Simulation summary

With PET-OMat-S+D3(BJ) (machine-learned potential), we obtain for MgAl2S4 (space group R-3m) an atomic volume of 20 Å³/atom. As measured, MgAl2S4 (Pnma) has a volume of 19.10 Å³/atom (diffraction).

With v2-sregTM, we obtain for Mn3Si (space group Fm-3m) (+0.5% uniaxial strain along [111]) a mean density of states in a window of roughly ±0.2 eV centred on EF of 0.558 states/eV per atom, an average electron speed at the Fermi level of 2.439 10⁵ m/s, a spin polarization near the Fermi level of -60.11 % and a largest on-site spin moment of 1.473 μB. Experiment gives unstrained Mn3Si (DO3, Fm-3m) an ordered moment of 0.19 μB (for Mn, A,C site).

With PBEsol, we obtain for Sr2TiSnO6 (space group Fm-3m) a ΔEf of -2.8 eV atom⁻¹.

With SevenNet-l3i5 (machine-learned potential), we obtain for orthorhombic Y2NiGe6 (space group #38) a ΔEf of -0.5 eV atom⁻¹.

With r²SCAN+D3(BJ), we obtain for triclinic C16H12N8Se2 (space group #2) (remark: doubtful) a CBM effective mass of 5.87 m_e.

Calculations on trigonal Hg3Zn3SeTe5 (space group #156) with PET-MAD-S 1.6 (machine-learned potential) yield an atomic volume of 31 Å³/atom.

With PBEsol, we obtain for trigonal Ti2N2O (space group #164) (remark: doubtful: the gap is so narrow that the bands may be inverted) an orientationally averaged effective hole mass (harmonic average) of 0.229 m_e.

With r2SCAN, we obtain for tetragonal Ba3ZnAs2O (space group #123) a calculated band gap Eg of 0.7 eV.

Calculations on orthorhombic Ta5Rh (space group #65) (+1% uniaxial strain along [100]) with LDA yield a mean density of states in a window of roughly ±0.2 eV centred on EF of 0.732 states/eV per atom.

Calculations on cubic Pb2AlBiO6 (space group #225) (on the lattice of Ba2AlBiO6) with HSE06 yield a calculated Eg (direct) of 1.352 eV.

Calculations on orthorhombic Au4NiGa (space group #65) with PBEsol yield a mean density of states in a window of roughly ±0.2 eV centred on EF of 0.393 states/eV per atom, a Hill shear modulus of 27.54 GPa, an E_VRH of 78.30 GPa, a Poisson's ratio from the Hill-averaged bulk and shear moduli of 0.422, a longitudinal acoustic velocity (polycrystalline average) of 3.527 km/s and an aggregate shear-wave velocity VS of 1.297 km/s.

Calculations on monoclinic BaSbS2F (space group #14) with rVV10 yield a frequency of the lowest Γ-point optical mode (negative values denote imaginary frequencies) of 24.79 cm^-1.